DFT results

When ilmenite CdSnO3 (R-3) is calculated with a calculation of effective masses (r²SCAN on HSE06's structure, without spin-orbit coupling), the hole mass in the lightest direction is 2.14 mₑ, the hole mass in the heaviest direction is 6.58 mₑ, the holes' distance to the next band at their edge is 0.22 eV, the least vertical distance from the electrons' band to the next, near its edge, in r2SCAN is 4.46 eV and the holes' least distance to the next band, among the states near their edge is 0.00 eV.
We ran a calculation of effective masses (r²SCAN on HSE06+D3's structure, without spin-orbit coupling) on In7Zr2Se6Cl9 (P-6) and found that its hole mass in the lightest direction is 5.02 mₑ, its holes' distance to the next band at their edge is 0.75 eV, its electrons' least distance to the next band, among the states near their edge is 0.08 eV, its holes' least distance to the next band, among the states near their edge is 0.38 eV, its distance from the electrons' edge to the other spin's is 0.00 eV and its distance from the holes' edge to the other spin's is 0.00 eV.
When LuCd2InS4 (P-3m1) is calculated with a calculation of effective masses (r²SCAN on HSE06's structure, without spin-orbit coupling), the hole mass in the lightest direction is 0.67 mₑ, the hole mass in the heaviest direction is 1.35 mₑ, the holes' distance to the next band at their edge is 1.10 eV, the electrons' least distance to the next band, among the states near their edge is 1.61 eV and the least vertical distance from the holes' band to the next, near its edge, in r2SCAN is 0.81 eV.
We ran a calculation of effective masses (r²SCAN on HSE06's structure, without spin-orbit coupling) on ordered Sn0.5Ge0.5S (Pmc21, orthorhombic) and found that its hole mass in the lightest direction is 0.43 mₑ, its hole mass in the heaviest direction is 1.22 mₑ, its holes' distance to the next band at their edge is 0.34 eV, its electrons' least distance to the next band, among the states near their edge is 0.23 eV, its holes' least distance to the next band, among the states near their edge is 0.19 eV and its greatest mass of either carrier in any direction in r2SCAN is 1.22 mₑ.
As measured, WS2 (single layer, P63/mmc) has a hole mass of 0.4 m_e (monolayer, film, 110 K, ARPES). When tungsten disulfide (WS2) (P63/mmc, hexagonal) is calculated with a calculation of effective masses (r²SCAN on HSE06+D3's structure, without spin-orbit coupling), the hole mass in the lightest direction is 0.51 mₑ, the hole mass in the heaviest direction is 0.81 mₑ, the holes' distance to the next band at their edge is 1.51 eV, the electrons' least distance to the next band, among the states near their edge is 0.81 eV, the holes' least distance to the next band, among the states near their edge is 0.74 eV and the distance from the electrons' edge to the other spin's is 0.00 eV.
When Ba3AsN (P63/mmc, hexagonal) is calculated with a calculation of effective masses (r²SCAN on HSE06's structure, without spin-orbit coupling), the hole mass in the lightest direction is 0.23 mₑ, the hole mass in the heaviest direction is 0.59 mₑ, the holes' distance to the next band at their edge is 0.16 eV, the electrons' least distance to the next band, among the states near their edge is 0.00 eV, the holes' least distance to the next band, among the states near their edge is 0.08 eV and the mean mass of the heavier carrier in r2SCAN is 0.45 mₑ.
We ran a calculation of effective masses (r²SCAN on HSE06's structure, without spin-orbit coupling) on clinopyroxene CaZnGe2O6 and found that its hole mass in the lightest direction is 2.58 mₑ, its hole mass in the heaviest direction is 9.03 mₑ, its holes' distance to the next band at their edge is 0.09 eV, its electrons' least distance to the next band, among the states near their edge is 2.26 eV, its holes' least distance to the next band, among the states near their edge is 0.00 eV and its distance from the electrons' edge to the other spin's is 0.00 eV.
When CaIn2N2 (P63/mmc, hexagonal) is calculated with r2SCAN meta-GGA, the hole mass in the lightest direction is 0.17 mₑ, the hole mass in the heaviest direction is 3.05 mₑ, the density-of-states mass of the holes is 1.96 mₑ, the holes' distance to the next band at their edge is 0.57 eV, the holes' least distance to the next band, among the states near their edge is 0.43 eV and the distance from the holes' edge to the other spin's is 0.00 eV.
We ran a calculation of effective masses (r²SCAN on HSE06's structure, without spin-orbit coupling) on zircon-type YAsO4 (I41/amd) and found that its hole mass in the lightest direction is 2.62 mₑ, its hole mass in the heaviest direction is 6.51 mₑ, its holes' distance to the next band at their edge is 0.36 eV, its electrons' least distance to the next band, among the states near their edge is 1.86 eV, its holes' least distance to the next band, among the states near their edge is 0.02 eV and its distance from the electrons' edge to the other spin's is 0.00 eV.
When SnGeI4 (Pm) is calculated with a calculation of effective masses (r²SCAN on HSE06+D3's structure, without spin-orbit coupling), the hole mass in the lightest direction is 0.30 mₑ, the hole mass in the heaviest direction is 1.09 mₑ, the holes' distance to the next band at their edge is 0.73 eV, the electrons' least distance to the next band, among the states near their edge is 0.37 eV, the holes' least distance to the next band, among the states near their edge is 0.63 eV and the distance from the electrons' edge to the other spin's is 0.00 eV.
We ran a calculation of effective masses (r²SCAN on HSE06's structure, without spin-orbit coupling) on barium cyanamide (BaCN2) (I4/mcm, tetragonal) and found that its hole mass in the lightest direction is 0.74 mₑ, its hole mass in the heaviest direction is 5.59 mₑ, its holes' distance to the next band at their edge is 0.51 eV, its electrons' least distance to the next band, among the states near their edge is 2.21 eV and its holes' least distance to the next band, among the states near their edge is 0.29 eV.
When Ag2PdO2 (Immm, orthorhombic) is calculated with a calculation of effective masses (r²SCAN on HSE06's structure, without spin-orbit coupling), the hole mass in the lightest direction is 0.26 mₑ, the holes' distance to the next band at their edge is 0.50 eV, the electrons' least distance to the next band, among the states near their edge is 1.91 eV, the holes' least distance to the next band, among the states near their edge is 0.40 eV and the mean mass of the heavier carrier in r2SCAN is 0.63 mₑ.